Computed values

## tetragonal TiBi2HgO6 (P4mm)
DFT (LDA) results
electron effective mass: 0.59 m_e

## hexagonal GeZnSSe (P-6m2)
DFT (LDA) results
hole mass (harmonic mean over directions): 0.642 m_e

## tetragonal Al8Mn4Lu (I4/mmm), at 2 GPa
DFT-PBE results
computed band gap: 0.00 eV

## orthorhombic FeW (Cmmm), -1.2% biaxial strain in the (001) plane
DFT-PBEsol results
magnetic moment: 0.00 μB/atom

## trigonal Sn2GeSi (P3m1)
DFT-PBEsol results
formation energy: 0.10 eV/atom

## rhombohedral PbMgO3 (R3c)
SCAN results
remark: doubtful: it includes the strain energy of another functional's geometry
formation energy: -1.81 eV/atom

## tetragonal Ge2HfSnO6 (P4/mmm)
DFT-PBE results
computed band gap: 1.44 eV

## SrMg4Al (P-6m2)
SevenNet-l3i5 (machine-learned potential) results
formation energy: 0.05 eV/atom

## LiCH3O3 (Pna21)
PBE+D3 results
computed band gap: 5.30 eV

## HfVO4 (P21/c)
DFT-PBEsol results
lattice constant a: 5.521 Å
lattice constant b: 4.692 Å
lattice constant c: 5.542 Å
density: 7.399 g/cm³
mean distance to the nearest neighbour: 1.937 Å
β of the conventional cell: 113.4 °

## trigonal GST, at 3 GPa
DFT (LDA) results
volume: 26.6 Å³/atom

## trigonal ReSSe (P-3m1)
DFT-PBE results
density of states within about 0.2 eV of the Fermi level: 0.635 states/eV per atom

## tetragonal Ga3Ta (I4/mmm)
DFT-PBEsol results
volume: 15.5 Å³/atom
experiment: volume = 16.05 Å³/atom (diffraction)

## β-quartz silica, +1.5% biaxial strain in the (10-10) plane
DFT-PBE results
electron effective mass: 0.52 m_e
experiment: SiO2 (amorphous): electron mass = 0.5 m_e (film, tunnelling effective mass, thermally grown thin oxide, Fowler-Nordheim tunnelling)

## Ge2SSe, 2D form
PET-OMat-S (machine-learned potential) results
remark: doubtful: it relaxed to a cell whose proportions differ from the given one's by over 8%
lowest optical phonon at the zone centre (negative if imaginary): 74.03 cm⁻¹

## K4HgAs2 (R-3m)
PET-MAD-S 1.6+D3(BJ) (machine-learned potential) results
lowest optical phonon at the zone centre (negative if imaginary): 33.91 cm⁻¹